Simulation summary

KGe₃As₃ (Pnma); HSE06 hybrid DFT; calculated VBM–CBM gap: 1.16 eV
hexagonal ReB₂; r2SCAN, intrinsic part, bands filled at 300 K; collinear spin Hall conductivity from r2SCAN with spins parallel to the spin current: 64 ħ/e S/cm; spin Hall conductivity (r2SCAN): 95 ħ/e S/cm
ordered Mg₀.₁₂₅Cd₀.₈₇₅O (P3m1); AMSET without the carriers' screening of phonons (r2SCAN's bands fitted to HSE06's, with spin-orbit coupling); AMSET-calculated electron mobility μ_e at 900 K: 36 cm² V⁻¹ s⁻¹; AMSET-calculated power factor (PF) at 900 K, maximised over electron concentration: 4.1 μW/(cm K²); n-type Seebeck coefficient S (10¹⁹ cm⁻³, 900 K, AMSET): -246 μV K⁻¹; maximum n-type thermoelectric figure of merit at 900 K for an assumed κ_L: 0.29; AMSET electron mobility along the second-best axis at 900 K: 37 cm² V⁻¹ s⁻¹; intrinsic electron–polar-phonon scattering rate at 900 K: 170.1 per ps
Zr₂SnC MAX phase; phonons alone in r2SCAN, at 300 K; electron mean free path λ at 300 K (r2SCAN): 9.1 nm
strontium niobium oxide (Sr₂Nb₅O₉) (P4/mmm); r2SCANh; average volume per atom: 12.9 A^3/atom; vs observed: volume 12.90 Å³/atom (293 K, diffraction)
ordered AgIn₀.₅Ga₀.₅O₂ (P3̄m1); r2SCAN meta-GGA; crystallographic density D_x: 7.22 g/cm3; E_compound − E_competing phases: 47 meV per atom; cohesive energy per atom: 4.06 eV atom⁻¹
Ba₃SbBO₃ (P6₃/mmc); r2SCAN meta-GGA; lattice thermal conductivity along the a axis at 300 K from the Boltzmann transport equation with r2SCAN: 1.91 W/mK; r2SCAN lattice thermal conductivity κ_L in the b direction at 300 K from the phonon Boltzmann equation: 1.91 W/mK; phonon thermal conductivity along the c axis at 300 K from r2SCAN Boltzmann transport calculations: 1.67 W/mK; Λ at κ_cum/κ_L = 0.5 (r2SCAN phonon BTE, 300 K): 24.7 nm; Tr(κ_L)/3 of the isotopically pure material at 300 K (BTE, r2SCAN functional): 1.86 W/mK; 4ph scattering rate Γ_4ph normalised by the total rate for heat-carrying modes at 300 K (BTE with r2SCAN force constants): 9.6 %
potassium copper zirconium sulfide (KCuZrS₃) (Cmcm), carriers: holes, per-atom: 0.1; r2SCAN meta-GGA; r2SCAN superconducting transition temperature at a doping of 0.1 holes per atom: 0.0 K; anisotropic T_c at a doping of 0.1 holes per atom (r2SCAN): 0.0 K; r2SCAN electron-phonon coupling constant λ at a doping of 0.1 holes per atom: 0.26; logarithmic average phonon frequency ω_log at 0.1 holes per atom in r2SCAN: 15.3 meV
Ba2Ag2Sn (C2/c), (010) surface; r2SCAN+rVV10; γ_surf: 0.72 J/m2
ScZrOs₂ intermetallic (Fm3̄m); the Boltzmann equation for a metal (r2SCAN, scaled by Ziman's formula, with PBEsol's spin-orbit correction); phonon-limited resistivity at 77 K from the Ziman formula (r2SCAN, including any spin-orbit correction): 1.20 μΩ cm
Mg2In2S5 (P-3m1); optB86b-vdW; enthalpy of formation: -1.01 eV atom⁻¹
LuB₂C₂ (P4/mbm); r2SCAN meta-GGA; average volume per atom: 9.7 A^3/atom; vs observed: volume 9.76 Å³/atom (diffraction)